PET-OMat-S (machine-learned potential) gives Sr2TiHfO6 [P4/mmm, no. 123] (pressurized to 4.5 GPa) a V/N of 12.9 Å3/atom.
Tersoff (force field) gives diamond-cubic elemental silicon (pressurized to 8 GPa) a V/N of 18.7 Å3/atom. Experimentally, Si (Fd-3m) at ambient pressure has a volume of 20.02 Å³/atom (298 K, diffraction).
GGA-PBE gives La7Co2Ag [P4/mbm, no. 127] a V/N of 29.3 Å3/atom.
GFN1-xTB (tight binding) gives TaMo3Se8 [P-6m2, no. 187] ((0001) plane strained biaxially by -0.8%) a V/N of 19.5 Å3/atom.
PET-OMat-S (machine-learned potential) gives HfTi3O8 [C222, no. 21] ((001) plane strained biaxially by -2%) a V/N of 12.1 Å3/atom.
GGA-PBE predicts that tantalum(V) oxide [Pmmn, no. 59] has a V/N of 14.2 Å3/atom. As measured, Ta2O5 (Pmmm) has a volume of 12.73 Å³/atom (diffraction).
GGA-PBEsol gives Cu2Al3 [P-3m1, no. 164] a V/N of 14.6 Å3/atom.
GGA-PBEsol predicts that monocalcium ferrite [I4_1/amd, no. 141] has a V/N of 11.8 Å3/atom.
GGA-PBEsol predicts that LiIn3 [Pm-3m, no. 221] has a V/N of 22.5 Å3/atom.
PBE+U gives NiVOF5 [P3_2, no. 145] a V/N of 13.1 Å3/atom.
GGA-PBE predicts that SrSnO3 [P4/mbm] has a V/N of 14.1 Å3/atom. Experimentally, SrSnO3 (Pnma) has a volume of 13.07 Å³/atom (diffraction).
GGA-PBEsol predicts that SbTe [P63/mmc] (started as wurtzite) has a V/N of 37.3 Å3/atom.
LDA predicts that CoAl2 [P-3m1, no. 164] ((10-10)-layered antiferromagnetic order) has a V/N of 13.0 Å3/atom.
PBE+U gives Ba2MoCrO6 [I4/mmm, no. 139] a V/N of 13.3 Å3/atom.
GGA-PBEsol gives RuIr4Co3 [P2, no. 3] a V/N of 12.7 Å3/atom.
GGA-PBEsol gives ZrTaWC3 [P-3m1, no. 164] (-2.4% uniaxial strain parallel to [1-100]) a V/N of 11.1 Å3/atom.
r²SCAN predicts that WTiO4 [I-4m2, no. 119] ((001) plane strained biaxially by +1.5%) has a V/N of 11.3 Å3/atom.
GGA-PBEsol predicts that Ru3Cu [P-6m2, no. 187] has a V/N of 13.1 Å3/atom.
PW91 gives Zn2SeTe [P3m1, no. 156] (pressurized to 8 GPa) a V/N of 23.5 Å3/atom.
GGA-PBEsol gives FeMnCdPb [P4mm, no. 99] a V/N of 17.4 Å3/atom.
GGA-PBEsol predicts that InAlO3 [R3c] (+0.75% biaxial strain in the (0001) plane) has a V/N of 10.3 Å3/atom.
PET-MAD-S 1.6 (machine-learned potential) gives Li4AgCl5 [R-3m] a V/N of 17.8 Å3/atom.
GGA-PBEsol predicts that TiWO5 [Amm2, no. 38] ((001) plane strained biaxially by +3.6%) has a V/N of 13.6 Å3/atom.
LDA predicts that ZrWSiN [R3m] (at 10 GPa) has a V/N of 13.1 Å3/atom.
r²SCAN predicts that MoB-type tungsten monoboride ((001) plane strained biaxially by +1.6%) has a V/N of 10.6 Å3/atom. Measurements on unstrained WB (I41/amd) find a volume of 10.27 Å³/atom (diffraction).
PET-MAD-S 1.6+D3(BJ) (machine-learned potential) gives tellurium-I a V/N of 34.9 Å3/atom. When Te (P3121) is measured, the volume is 34.00 Å³/atom (diffraction).
GGA-PBE predicts that Ca2Fe6P5 [I4/mmm, no. 139] has a V/N of 13.9 Å3/atom.
PBE+U predicts that Sr5FeCr4O14 [P-3m1, no. 164] has a V/N of 13.7 Å3/atom.
GGA-PBEsol predicts that GaAl2N3 [P3m1] (+1% biaxial strain in the (11-20) plane) has a V/N of 10.9 Å3/atom.
GGA-PBEsol gives ZrMoN2 [P-6m2, no. 187] ((0001) plane strained biaxially by +1%) a V/N of 10.8 Å3/atom.
LDA gives CdHg5Se6 [C2, no. 5] (remark: doubtful: it relaxed to a cell whose proportions differ from the given one's by over 8%) a V/N of 23.6 Å3/atom.
GGA-PBEsol gives Mn2OS [P2_1/m, no. 11] ((100) plane strained biaxially by -1.6%) a V/N of 12.9 Å3/atom.